DFT results

1. KLiSe (space group P-6m2): r²SCAN theoretical minimum direct energy gap 2.795 eV
2. Be3ZnSe4 (space group P-43m): M05-2X theoretical minimum direct energy gap 5.701 eV
3. t-Se, +0.75% uniaxial strain parallel to [1-100]: optB88-vdW (remark: doubtful: it relaxed to a cell whose proportions differ from the given one's by over 8%) theoretical minimum direct energy gap 0.720 eV [expt.: unstrained Se (P3221): smallest direct gap = 1.95 eV (at an unstated temperature)]
4. LiAg2SbS4 (space group I-4): HSE06 theoretical minimum direct energy gap 1.979 eV
5. rhombohedral WS2, strained +1.2% in shear between [11-20] and [1-100]: HSE06+D3 theoretical minimum direct energy gap 2.394 eV, elastic strain energy 0.589 meV/atom, τ 1.232 GPa [expt.: unstrained WS2 (3R, R3m): smallest direct gap = 2.06 eV (77 K, A exciton transition energy, exciton binding not added)]
6. Ba4Se3Te (space group Pmmm, #47): DSH theoretical minimum direct energy gap 3.274 eV
7. Be2AuGaSe4 (space group I-42m, #121): M06-2X theoretical minimum direct energy gap 4.915 eV
8. AgZnNO4 (space group I-4, #82): HSE06 theoretical minimum direct energy gap 3.989 eV